| formula | symmetry | functional | ionization energy [eV] | observed |
|---|---|---|---|---|
| lithium metasilicate(1 0 0) | #36 | r2SCAN | 6.17 | - |
| Pb5O4I2(0 0 1) | #12 | r²SCAN+rVV10 | 5.20 | - |
| germanium selenide(0001) | #166 | r²SCAN+D4 | 4.60 | GeSe (orthorhombic layered, Pnma): ionisation energy 5.48 eV (XPS) |
| ScTlSe2(0001) | #194 | r²SCAN+rVV10 | 4.02 | - |